Simulation summary

r2SCAN run on (001) Mo₃OsPt₂ surface (space group Pmma), slab: large finished: ΔE_H₂O* (r2SCAN) = -0.60 eV, ΔE_NH₃* (r2SCAN) = -1.09 eV, ΔEad(H₂O) − ΔEad(NH₃) from DFT with r²SCAN = 0.50 eV
r2SCAN run on Sc₄Hf₃O₁₂ (space group P1) finished: enthalpy of formation = -3.81 eV atom⁻¹
r2SCAN+rVV10 run on tetragonal bismuth oxyiodide (remark: no self-trapped carrier was found) finished: electron self-trapping energy = 0.00 eV
r2SCAN+rVV10 run on KInTe2 (space group I4/mcm) finished: crystallographic density Dx = 5.01 g/cm^3, E_coh per atom = 3.03 eV atom⁻¹
r2SCAN run on BaFe6Co6Sn6 (space group P-3) finished: atomic volume = 17.8 Å3/atom
DD-r2SCANH with spin-orbit coupling run on Mg₄ZnO₅ (space group C2/m) finished: calculated Eg = 7.20 eV
r2SCAN run on Hf₂ZnGaGe₂ (space group Immm) finished: crystallographic density Dx = 10.12 g/cm^3, signed distance to the hull of all other phases (positive above) = 106 meV atom⁻¹, E_coh per atom = 4.53 eV atom⁻¹, DOS at the Fermi level = 0.26 per eV per atom
r2SCAN+rVV10 run on (100) Ag₂HgSnTe₂Se₂ surface (space group C2) finished: surface energy γ = 0.30 J m-2
r2SCAN run on Ta8Os3Ir5Be3Al3Sn5 (space group R3m) finished: B0 = 201 GPa
r2SCAN run on Hf₃InGaN₂ (space group P2/m) finished: magnetization M = 0.00 Bohr magnetons per atom
r2SCAN+rVV10 run on InAlS₃ (space group Cmc2₁) finished: crystallographic density Dx = 3.55 g/cm^3, E_coh per atom = 4.14 eV atom⁻¹
HSEsol run on BaPb₂₆Se₂₇ (space group Fm3̄m) finished: atomic volume = 28.6 Å3/atom
r2SCAN+rVV10 run on HfZrSe₄ (space group P2/m) finished: enthalpy of formation = -1.56 eV atom⁻¹
r2SCAN run on LaCo2Ge2 (space group I4/mmm) finished: magnetization M = 0.00 Bohr magnetons per atom
HSE06 run on MgBeF₄ (space group Ia3̄d) finished: calculated Eg = 9.70 eV
HSE06 run on Be2SeS (space group I-42d) finished: p-type Fermi surface complexity factor calculated with the HSE06 hybrid functional = 1.1, smallest principal hole effective mass (HSE06) = 0.66 m_0, largest principal hole effective mass (HSE06) = 0.73 m_0, smallest HSE06-calculated vertical energy distance from the hole band to the next band near the VB edge = 0.03 eV, assured p-type complexity factor at the HSE06 level = 1.1, assured hole DOS mass mdh calculated with the HSE06 hybrid functional = 0.76 m_0
r2SCAN run on Pr₇AuV₄O₁₆(AsO₄)₄ (space group I4̄2m) (remark: 4f moments left out) finished: magnetization M = 0.00 Bohr magnetons per atom
r2SCAN run on (010) MgGa₂GeN₄ surface (space group Pmn2₁) finished: surface energy γ = 1.82 J m-2
r2SCAN+rVV10 run on Cs2V3Sn2Sb3 (space group R-3m) finished: enthalpy of formation = -0.34 eV atom⁻¹
QSGW with the vertex run on Li₂MgSnSe₄ (space group Pmn2₁) finished: quasiparticle band gap from QSGW including vertex corrections = 3.53 eV, minimum direct band gap from QSGW with vertex corrections = 3.53 eV; vs experiment: band gap 2.62 eV (orthorhombic diamond-like, powder, 300 K, UV-vis-NIR diffuse reflectance)
r2SCAN run on (011̄1) Ti₆NbV₇S₂₆ surface (space group P3̄) finished: surface energy γ = 0.34 J m-2
r2SCAN run on La₄Y₂O₉ (space group P2₁/c) finished: crystallographic density Dx = 6.09 g/cm^3, signed distance to the hull of all other phases (positive above) = 50 meV atom⁻¹, E_coh per atom = 7.00 eV atom⁻¹
the study of adsorption in HSE06 (starting from r2SCAN+rVV10's structures) run on (001) CuGaSiTe₂Se₂ surface (space group C2), slab: large finished: HSE06 adsorption energy of CO = -0.61 eV
HSE06 run on RbSr₃Cu₁₁CoO₁₆ (space group C2/m) finished: calculated Eg = 2.27 eV
r2SCAN run on MnNi2 (space group C2/m) finished: magnetization M = 0.96 Bohr magnetons per atom
r2SCAN run on Co₃RhSn₄ (space group P6̄2m) finished: magnetization M = 0.00 Bohr magnetons per atom
RPBE run on (111) La₂GaAl₃ surface (space group Fmmm) finished: N adsorption energy (RPBE) = -1.27 eV
r2SCAN run on Ti₆Al₂O (space group Fm3̄m) finished: G = 63 GPa, Young's modulus = 165 GPa
RPBE run on (110) Ni₃Ga₃Al surface (space group Ia3̄d) finished: RPBE-calculated adsorption energy E_ads for CO = -1.08 eV
r2SCAN run on YIn₃Se₆ (space group R3) finished: ion-clamped dielectric constant (r²SCAN) = 9.41
r2SCAN run on Zr₄N₂H (space group C2/m) finished: G = 112 GPa, Young's modulus = 277 GPa
r2SCAN run on TlSe-type thallium indium disulfide finished: crystallographic density Dx = 6.09 g/cm^3, signed distance to the hull of all other phases (positive above) = 18 meV atom⁻¹, E_coh per atom = 3.28 eV atom⁻¹